DFT results

Hg₂Be₃S₃Te₂ in R3m by LDA -> density of states within about 0.2 eV of the Fermi energy 0.102 states/eV per atom
BeZn2STe2 in P63mc by PET-OMAD-S (machine-learned potential) -> min. optical phonon freq. at Γ (imag. as negative) 29.59 cm⁻¹
FrMgI3 in P63/mmc by HSE06 -> cell parameter a 8.415 angstrom, unit cell dimension c 7.093 angstrom, theoretical density 4.795 g/cm³, average distance from each atom to its closest neighbor 3.182 angstrom, mean separation ⟨d⟩ between magnesium and its 6 closest neighbors 2.925 angstrom
VIrGa in P-62m by BEEF-vdW -> E_f -0.44 eV/atom
CsAuSe₃ in C2/c, +1.2% shear deformation between [001] and [010] by r2SCAN -> min. optical phonon freq. at Γ (imag. as negative) 15.47 cm⁻¹
ZrTaMoSi₆ in P2 by PET-OMAD-S (machine-learned potential) -> E_f -0.57 eV/atom
In₂Ga₃P₂As₃ in Imm2 by LDA -> volume 23.2 Å³ per atom
CaCu2SiS4 in I-42m, +1.6% uniaxial strain along [100] by PBEsol (remark: without LO-TO splitting) -> maximum zone-center phonon frequency (no LO-TO splitting) 511 cm⁻¹
CsRb3Pd2H8 in P-4 by PBEsol -> electron effective mass 1.03 m_e
MgZrN2 in I41/amd by WC -> computed electronic band gap 0.54 eV
cinnabar (HgS) by PET-MAD-S 1.6+D3(BJ) (machine-learned potential) -> E_f -0.31 eV/atom [lab value: formation enthalpy -13.9 kcal/mol (cinnabar (red))]
CdAl₄P₄Te in R3m, under uniaxial strain of -1% in the [112̄0] direction by PBEsol (remark: doubtful: the gap is so narrow that the bands may be crossed or inverted) -> computed direct band gap 0.826 eV
AuCl in I4₁/amd, +3% biaxial strain parallel to (001) by MACE-MPA-0 (machine-learned potential) -> volume 30.3 Å³ per atom
Ba2SrWO6 in Fm-3m, on the lattice of Ba2CaWO6 by BEEF-vdW (remark: without LO-TO splitting) -> maximum zone-center phonon frequency (no LO-TO splitting) 873 cm⁻¹
Cu₂HgBrCl₂I in P1, (001) biaxial strain, ε_∥ = +1.6%, ε_⊥ = 0 by PET-OMat-S (machine-learned potential) (remark: without LO-TO splitting) -> maximum zone-center phonon frequency (no LO-TO splitting) 217 cm⁻¹
ZnHgSn2O6 in R3 by HSE12+SOC -> computed direct band gap 2.609 eV, harmonic average of the effective mass of holes over crystal directions 1.425 m_e
dehydroxylated pyrophyllite (Al₂Si₄O₁₁) in P1̄, +1.5% biaxial strain parallel to (001) by HSE06+D3(BJ) -> computed direct band gap 6.085 eV, E_strained − E_unstrained 5.385 meV atom⁻¹, average in-plane normal stress (+ tensile, − compressive) 4.652 GPa
ordered AlSb₀.₇₅As₀.₂₅ in R3̄m, under 4.5 GPa by HSE06 -> density of states within about 0.2 eV of the Fermi energy 0.337 states/eV per atom
V₃Ag in Cmmm by PET-OMAD-S (machine-learned potential) -> bulk modulus B_0 160 GPa
IrPt in P4/nmm by r2SCAN -> theoretical density 21.68 g/cm³, average distance from each atom to its closest neighbor 2.703 angstrom, cell parameter a 2.748 angstrom, unit cell dimension c 7.859 angstrom, average Ir-site bond length (12 nearest neighbors) 2.727 angstrom
GaAl2AsSb2 in P3m1 by PBEsol (remark: without LO-TO splitting) -> maximum zone-center phonon frequency (no LO-TO splitting) 353 cm⁻¹
InScAl6N8 in P3m1 by PBEsol (remark: doubtful: two programs disagree under PBEsol) -> κ_ph ∥ c at room temperature 13.75 W m⁻¹ K⁻¹
LaAu₂Zn₂B in P4/mmm by MACE-MPA-0 (machine-learned potential) -> second-order elastic constant C44 38.77 GPa, Voigt-Reuss-Hill Poisson ratio ν_VRH 0.331, longitudinal wave speed c_L in a polycrystal 3.749 km s⁻¹, shear sound speed (polycrystalline) 1.884 km s⁻¹, Debye temperature from elastic constants 238.2 K
NiSi₂ in Cmce by r2SCAN -> E_f -0.28 eV/atom [lab value: NiSi2 (Fm-3m): formation enthalpy -87.7 kJ/mol (thermochemical value of Oelsen and Samson-Himmelstjerna)]
Ca₄PCl₅ in C2/m by PBEsol -> Cl-site bond distance averaged over the first neighbor shell 2.800 angstrom
Ti₃Si₄C₇ in R3m by DD-r2SCANH -> computed electronic band gap 1.47 eV
In₂Al₂As₃Bi in R3m by PET-MAD-S 1.6 (machine-learned potential) -> E_f -0.34 eV/atom
Ir₂CoGa in P4/mmm by HSE06 (remark: not the ground state; doubtful; without LO-TO splitting) -> maximum zone-center phonon frequency (no LO-TO splitting) 253 cm⁻¹
Pt5Zn in P4/mmm by LAK -> density of states within about 0.2 eV of the Fermi energy 1.203 states/eV per atom
CoNi₃ in R3̄m, +1.6% biaxial strain parallel to (0001) by PBEsol -> volume 10.6 Å³ per atom
NbTiB₄ in P6/mmm by PET-MAD-S 1.6 (machine-learned potential) -> volume 8.9 Å³ per atom
Sb₂SSeTe in P2₁/m by SCAN (remark: doubtful: it includes the strain energy of another functional's geometry) -> E_f -0.18 eV/atom